DFT results

## NaInF4 in R-3m
SCAN results
average volume per atom: 12.5 Å^3/atom

## gadolinium oxytelluride in I4/mmm, No. 139
DFT-PBEsol results
average volume per atom: 19.2 Å^3/atom
lab value: volume 19.67 Å³/atom (diffraction)

## scandium tantalate in I4$_1$/a, No. 88
DFT-PBE results
average volume per atom: 11.2 Å^3/atom

## Sr2Cu2SiGe in Pmm2, +2% biaxial strain in the (001) plane
PET-MAD-S 1.6 (machine-learned potential) results
average volume per atom: 23.6 Å^3/atom

## orthorhombic niobium oxyphosphate
DFT-PBEsol results
average volume per atom: 14.6 Å^3/atom
lab value: volume 14.25 Å³/atom (diffraction)

## cerium hexaboride in Pm$\bar{3}$m, No. 221, -0.5% [111] uniaxial strain
DFT-PBE results
average volume per atom: 10.0 Å^3/atom
lab value: unstrained CeB6 (Pm-3m): volume 10.14 Å³/atom (298 K, diffraction)

## Ga6Se2Te7 in C2/m
rev-vdW-DF2 results
average volume per atom: 25.6 Å^3/atom

## Al$_4$Cu$_{11}$Ag in P$\bar{4}$m2, No. 115, biaxially strained by +1% in the (001) plane
PET-OMAD-S (machine-learned potential) results
average volume per atom: 12.4 Å^3/atom